At the RPBE level, ScNi<sub>5</sub> (space group P6/mmm) (under uniaxial strain of -2.4% in the [0001] direction, other dimensions fixed) shows a density of states within about 0.2 eV of the Fermi energy of 0.958 states/eV per atom, a spin polarisation of the electronic states near the Fermi level of -35.38 %, a highest spin magnetic moment among all atomic sites of 0.404 μ_B, an E(ε) − E(0) of 7.952 meV per atom and an applied uniaxial stress (σ > 0 for tension) of -7.670 GPa.

At the DFT-PBE level, a 2D sheet of TiSTe (+1% equibiaxial in-plane strain) (remark: doubtful) shows a density of states within about 0.2 eV of the Fermi energy of 0.361 states/eV per atom.

At the HSE06@PBE level, PbZrO<sub>3</sub> (lead zirconate) (space group Pnma) shows a calculated energy gap of 3.80 eV.

According to PET-OMat-S+D3(BJ) (machine-learned potential), Ge<sub>3</sub>S<sub>5</sub>Se (space group P3m1) has a frequency of the lowest Γ-point optical mode (negative values denote imaginary frequencies) of 20.11 cm⁻¹.

At the DFT (LDA) level, SnSi2O6 (space group C2) (on the lattice of GeSi2O6) shows a mean NN distance of 1.651 angstrom and an average distance from the Sn site to its 4 nearest neighbors of 1.923 angstrom.

According to DFT-PBEsol, BaPbHf<sub>2</sub>O<sub>6</sub> (space group Amm2) has an electron effective mass of 0.95 m_0.

At the DFT-PBEsol level, InGaO<sub>3</sub> (space group R3c) ((0001) plane strained biaxially by +1.5%) shows an electron effective mass of 0.17 m_0.

According to MACE-MPA-0 (machine-learned potential), CdCu3O4 (space group P3m1) (remark: without LO-TO splitting) has a highest Γ-point phonon frequency of 480 cm⁻¹.

According to PET-OMat-S (machine-learned potential), low quartz (silica) has a bulk modulus K of 39 GPa. As measured, it has a bulk modulus of 38 GPa (quartz, 300 K).

At the PET-OMat-S (machine-learned potential) level, In<sub>2</sub>Al<sub>2</sub>GaSb<sub>5</sub> (space group C2) shows a frequency of the lowest Γ-point optical mode (negative values denote imaginary frequencies) of 53.38 cm⁻¹.

According to PBE+D3(BJ), WMoS<sub>3</sub>Se (space group P3m1) (under uniaxial strain of -4.5% in the [0001] direction, other dimensions fixed) (remark: doubtful) has a total (electronic + ionic) dielectric constant of 14.1.

At the DFT-PBE level, Sc<sub>2</sub>CdS<sub>4</sub> (space group Fd-3m) shows a ΔE<sub>f</sub> of -1.56 eV/atom.

According to DFT (LDA), MnPtNi<sub>6</sub> (space group P4/mmm) has a density of states within about 0.2 eV of the Fermi energy of 1.737 states/eV per atom, a spin polarisation of the electronic states near the Fermi level of -14.03 % and a highest spin magnetic moment among all atomic sites of 2.721 μ_B.

According to DFT (LDA), TaWS<sub>4</sub> (space group P-3m1) has a density of states within about 0.4 eV of the Fermi energy of 0.306 states/eV per atom.

According to revTPSS, rock-salt TiN (space group Fm-3m) has a mean atomic volume of 9.5 Å³/atom. As measured, it has a volume of 9.51 Å³/atom (diffraction).

At the DFT-PBE level, Ba2AlTaO6 (space group P4/mmm) (remark: doubtful: it includes the strain energy of another functional's geometry) shows a ΔE<sub>f</sub> of -2.91 eV/atom.